Calculated properties

Compound, Space group, System, experiment, Functional, Remark, Result
Pd2HfO6, "Pnnm, #58", -, -, r2SCAN meta-GGA, -, calculated smallest direct gap 0.92 eV
CdCo2S3, "Cc, #9", -, -, HSE06 hybrid DFT, -, calculated smallest direct gap 2.86 eV
AuAlWO6, P222, -, -, r2SCAN meta-GGA, -, calculated smallest direct gap 0.69 eV
Li2CdGeSe4, "Pmn21, #31", -, "Li2CdGeSe4 (Pna21): band gap 2.5 eV (powder, diffuse reflectance)", HSE06 hybrid DFT, -, calculated smallest direct gap 2.52 eV
GaAlTe2, Cmc21, -, -, r2SCANh, -, calculated smallest direct gap 2.44 eV; calculated electronic band gap Eg with SOC included 2.36 eV; crystallographic density Dx 4.47 g/cm³; decomposition energy (negative if stable) -3 meV atom⁻¹
Li2Ba4Hf5Ta6O23, P-3m1, -, -, HSE06 hybrid DFT, -, calculated smallest direct gap 1.54 eV
Mg2FeGaMo2O8, "Pmma, #51", -, -, r2SCAN+U, -, calculated smallest direct gap 1.91 eV
2H-CuFeO2, P63/mmc, -, -, r2SCAN+U, -, calculated smallest direct gap 1.51 eV
K2Ba2SCl4, "Cm, #8", -, -, r2SCAN meta-GGA, -, calculated smallest direct gap 2.51 eV
K3SiTe3, "C2/m, #12", -, -, HSE06 hybrid DFT, -, calculated smallest direct gap 2.88 eV
BiMg2Se3F, "Pc, #7", -, -, r2SCAN+rVV10, -, calculated smallest direct gap 1.19 eV
strontium telluride (SrTe), "Cmcm, #63", -, SrTe (Fm-3m): smallest direct gap 3.6 eV (optical spectroscopy), HSE06 hybrid DFT, -, calculated smallest direct gap 2.07 eV
potassium aurate (KAuO2), "Pmmm, #47", -, -, HSE06 hybrid DFT, -, calculated smallest direct gap 3.40 eV
TlFeO2, "P21, #4", -, -, r2SCAN+U, -, calculated smallest direct gap 2.70 eV
ilmenite silver antimonate, "R-3, #148", -, "AgSbO3 (Fd-3m): band gap 2.3 eV (powder, spectroscopic ellipsometry)", r2SCANh, -, calculated smallest direct gap 1.65 eV; crystallographic density Dx 6.72 g/cm³; decomposition energy (negative if stable) 25 meV atom⁻¹
Mg3SbP, "C2/m, #12", -, -, HSE06+D3, -, calculated smallest direct gap 1.92 eV; crystallographic density Dx 3.17 g/cm³
beta-silver orthovanadate, -, -, -, r2SCAN meta-GGA, -, calculated smallest direct gap 1.12 eV
Sb2TeS2O14, "C2/m, #12", -, -, HSE06 hybrid DFT, -, calculated smallest direct gap 3.75 eV
Co2SnO5, "P21/c, #14", no spin, -, r2SCAN+U+rVV10, -, calculated smallest direct gap 2.06 eV
Ge2MoO6, "Pbcn, #60", -, -, HSE06 hybrid DFT, -, calculated smallest direct gap 1.64 eV
Fr2Nd2MgCdPo6, "P3m1, #156", -, -, HSE06 hybrid DFT, 4f levels left out, calculated smallest direct gap 1.14 eV
chalcopyrite-type LiPN2, -, -, -, HSE06 hybrid DFT, -, calculated smallest direct gap 6.04 eV
V3O4, "P2/c, #13", -, -, r2SCAN+U, -, calculated smallest direct gap 0.69 eV
Cs3(TeO3)I, P3, -, -, HSE06 hybrid DFT, -, calculated smallest direct gap 5.05 eV; calculated electronic band gap Eg with SOC included 4.82 eV